orthorhombic Ge5SiSn2 in Pmm2 by LAK -> calculated energy gap 0.2 eV
antifluorite dirubidium oxide in Fm-3m, at 0.5 GPa by DSH+SOC -> calculated energy gap 4.4 eV
CuAl8 in I4/mmm, +2% biaxial strain in the (001) plane, other dimensions held by HSE06 -> calculated energy gap 0.0 eV
trigonal HgSSeZn in P3m1, -3% biaxial strain in the (10-10) plane by evGW0@r2SCAN -> calculated energy gap 1.2 eV
trigonal Ga2Mn2S5 in P-3m1, no spin by LAK -> calculated energy gap 0.0 eV [observed: Ga2Mn2S5 (P-3m1): band gap 1.58 eV (powder, diffuse reflectance)]
tetragonal MgPb4SSe4 in I4/m by HSE06 -> calculated energy gap 1.3 eV
tetragonal BGeLiS4 in I-4 by MS0 -> calculated energy gap 3.3 eV
rhombohedral CuNiYZn in R3m by PBEsol -> calculated energy gap 0.0 eV
orthorhombic Ge3Ni2Si in Aem2, at 6 GPa by r2SCAN -> calculated energy gap 0.0 eV
C16H12N2O8PtS4 in P-1 by HISS+SOC -> calculated energy gap 2.3 eV
orthorhombic MgO3V in Cmcm, -3% biaxial strain in the (010) plane, other dimensions held by OFR2 -> calculated energy gap 1.5 eV
tetragonal Br5ClCs2Zr in I4mm by PBEsol -> calculated energy gap 2.7 eV
Cs2PdIClBr2 in Pm by RS-DDH -> calculated energy gap 4.1 eV
CuGaTeS in Cc, +1% biaxial strain in the (001) plane by B3PW91 -> calculated energy gap 1.9 eV
tetragonal Co2YZr in P4/mmm by PBEsol+DMFT -> calculated energy gap 0.0 eV
Y2S2Se in C2/m by PBEsol -> calculated energy gap 1.2 eV
orthorhombic In2NiYb in Cmcm, -2% uniaxial strain along [010] by HSE06 -> calculated energy gap 0.0 eV
tetragonal Al2CSr4 in I4_1/amd by MS-PBEl -> calculated energy gap 0.0 eV
PbZnS2 in P3m1 by rev-vdW-DF2 -> calculated energy gap 0.8 eV
orthorhombic As2In3Sb in Immm, +3% biaxial strain in the (001) plane by TASK -> calculated energy gap 0.0 eV
orthorhombic CoIn2 in Fddd, at 7.5 GPa by BLYP -> calculated energy gap 0.0 eV
monoclinic GeO8Pb3 in P2, -1.5% biaxial strain in the (001) plane by HSE06 -> calculated energy gap 0.6 eV
orthorhombic BrClFH3Pb in Pnma, at 2 GPa by HSE06+D3(BJ) -> calculated energy gap 3.9 eV
orthorhombic Ga6Ta5 in Cmmm by WC -> calculated energy gap 0.0 eV
monoclinic Br5K2Na3 in C2/m by HSE06 -> calculated energy gap 5.1 eV
trigonal Mg2Pb2SSe3 in P3m1 by HSE12 -> calculated energy gap 2.2 eV
α′-Ag3In, -1.2% uniaxial strain along [110] by vdW-DF2 -> calculated energy gap 0.0 eV
orthorhombic MoNi2Ru3 in Amm2, +2% uniaxial strain along [100], other dimensions held by HISS -> calculated energy gap 0.0 eV
monoclinic AlCr2InSe6 in Cm, spins alternating (001) planes by TM -> calculated energy gap 0.9 eV
orthorhombic Co5Ni3 in Cmmm, +2.25% uniaxial strain along [100], other dimensions held by PBEsol+DMFT -> calculated energy gap 0.0 eV
PrTiGe in P4/nmm, +0.8% biaxial strain in the (100) plane by PBEsol+DMFT (remark: 4f levels left out) -> calculated energy gap 0.0 eV
tetragonal CoIr7 in I4/mmm by HSE06 -> calculated energy gap 0.0 eV